First-principles data

When Cd1 Ge1 O4 Pb1 (Pmc2_1) (+1.6% equibiaxial strain in (100)) is calculated with MACE-MPA-0 (machine-learned potential), the volume is 15.6 Å³ per atom.

We ran PBEsol on wurtzite CdO (P6_3mc) (Cmc2₁ starting structure) and found that its volume is 16.2 Å³ per atom. Experimentally, CdO (Fm-3m) has a volume of 12.94 Å³/atom (diffraction).

We ran OFR2 on CaAu2 (Imma) (on the lattice of CaZn2) and found that its density of states within about 0.2 eV of the Fermi level is 0.343 states/eV per atom.

When Al1 Cr1 Ni1 Ti1 (F-43m) is calculated with AM05+SOC, the density of states within about 0.2 eV of the Fermi level is 1.823 states/eV per atom, the largest spin moment on one atom is 1.566 μB and the largest orbital moment on one atom, in size is 0.021 μB.

When Nb1 S4 Y1 (P2/c) is calculated with PET-MAD-S 1.6 (machine-learned potential), the formation energy is -1.59 eV per atom.

We ran r2SCAN on Ag (+3% equibiaxial strain in (111)) and found that its density of states within about 0.2 eV of the Fermi level is 0.260 states/eV per atom, its mean Fermi velocity is 14.73 10⁵ m/s, its Drude plasma energy (mean over directions) is 9.205 eV, its Drude plasma energy (in the basal plane) is 9.137 eV, its Drude plasma energy (along c) is 9.339 eV and its resistivity times mean free path, ρλ (mean over directions) is 8.722 10⁻¹⁶ Ω m². As measured, unstrained Ag (Fm-3m) has a plasma energy of 9.2 eV (Drude fit with constant interband permittivity), a plasma energy of 9.1 eV (Drude, interband term separate) and a plasma energy of 9.2 eV (Drude plasma energy).

When RbCsCd2As2 (P-3m1) is calculated with HSE06, the computed smallest direct gap is 0.397 eV, the hole mass (harmonic mean over directions) is 0.071 m_e, the shear modulus (Hill average) is 17.51 GPa, the Young's modulus (Hill average) is 43.15 GPa, the elastic constant C11 is 75.79 GPa and the elastic constant C12 is 27.05 GPa.

When Al3 As4 In2 N1 (Imm2) is calculated with r2SCAN, the highest zone-centre vibration of the computed cell is 499.2 cm⁻¹ and the energy of mixing from In5NAs4 and Al5NAs4 in the Imm2 structure is 58.58 meV/atom.